Computed values

Measurements on AgInTe2 (I-42d) find a density of 6.12 g/cm³ (chalcopyrite, X-ray) and a = 6.43, c = 12.59 Å (chalcopyrite). We ran PBEsol on AgInTe2 (space group I-42d) and found that its density is 6.013 g/cm³, its mean distance to the nearest neighbour is 2.761 Å, its lattice constant a is 6.430 Å, its lattice constant c is 12.77 Å and its mean distance from Ag to its 4 nearest neighbours is 2.745 Å. We ran PBEsol on MoWB (space group P3m1) and found that its formation energy is -0.2 eV/atom. We ran PBE+D3(BJ) on infinite-layer CuCaO$_2$ (under biaxial strain of -1% in the (100) plane) and found that its density of states within about 0.2 eV of the Fermi level is 0.180 states/eV per atom, its mean Fermi velocity is 6.559 10⁵ m/s and its energy relative to the unstrained cell is 2.210 meV/atom. When ZnCd$_2$Te$_3$ (space group I$\bar{4}$m2) is calculated with PBE, the calculated band gap is 0.7 eV. In the lab, InAs (F-43m) shows a volume of 27.79 Å³/atom (diffraction). When 2H-InAs is calculated with PBEsol, the volume is 28 Å³/atom. When Mg4Se3S (space group Pm-3m) is calculated with PBE, the volume is 20 Å³/atom. We ran PBEsol on ordered PdGe$_{0.5}$Si$_{0.5}$ (space group Pmm2) and found that its resistivity at 300 K is 12 μΩ cm. When defect chalcopyrite In$_2$HgTe$_4$ is calculated with PBE, the electron effective mass is 0.06 m_e.